Computed values

crystal, space group, method, remark, formation energy [eV per atom], experiment
GeSiTa, Fdd2, DFT-LDA, -, -0.38, -
IrNi3Ge2Si2, Pm, GGA-PBE, doubtful: it includes the strain energy of another functional's geometry, -0.42, -
HfO4Si, P63mc, GGA-PBEsol, -, -2.98, "HfO4Si (I41/amd): formation enthalpy -2050 kJ/mol (powder, 298 K, drop solution calorimetry)"
HgSe4SnZn, I-4, GGA-PBEsol, -, -0.38, -
corundum-type Lu2S3, -, r²SCAN+D3(BJ), doubtful: it includes the strain energy of another functional's geometry, -2.41, -
O4TaW, Cmmm, revTPSS, -, -2.11, -
Al3AsPSb, P3m1, r²SCAN, -, -0.48, -
LaNbO4, I41/a, DFT-LDA, doubtful: it includes the strain energy of another functional's geometry, -3.42, -
TiSnSe4, P2/m, MACE-MPA-0 (machine-learned potential), doubtful: it includes the strain energy of another functional's geometry, -0.68, -
ordered Zn0.5Cd0.5In2S4, F-43m, GGA-PBEsol, -, -0.65, -
1T-HfS2, P-3m1, r²SCAN, doubtful: it includes the strain energy of another functional's geometry, -1.82, -
SnGeSi, C2/m, PBE+D3(BJ), doubtful: it includes the strain energy of another functional's geometry, 0.08, -
ordered Ba0.5Sr0.5NbO3, P4/mmm, SCAN, doubtful: it includes the strain energy of another functional's geometry, -3.17, -
BiSSbTe2, R3m, PET-OMAD-S+D3(BJ) (machine-learned potential), -, -0.28, -
ordered Ge0.75Sn0.25, Cm, PBEsol+SOC, doubtful: it includes the strain energy of another functional's geometry, 0.06, -
Al2AsGaP2, Imm2, MACE-MPA-0 (machine-learned potential), -, -0.52, -
NiSi, Pmmn, r²SCAN, -, -0.40, "NiSi (Pnma): formation enthalpy -20.5 kcal/mol (298 K, listed as formation energy)"
Ca2O4Sn, Pbam, r²SCAN, doubtful: it includes the strain energy of another functional's geometry, -2.78, -
ordered CsCd0.5Hg0.5Cl3, Fm-3m, GGA-PBEsol, -, -1.38, -
ordered Mg0.25Cd0.5Zn0.25Te, I-4, DFT-LDA, doubtful: it includes the strain energy of another functional's geometry, -0.41, -
LiO3Os, R-3c, GGA-PBE, -, -1.33, -
CsKGeF6, P3m1, DFT-LDA, doubtful: it relaxed to a cell whose proportions differ from the given one's by over 8%, -2.96, -
Al2NbRu4Ti, R-3m, GGA-PBEsol, doubtful: it includes the strain energy of another functional's geometry, -0.69, -
InGaAl3B3N8, Pm, rev-vdW-DF2, -, -0.89, -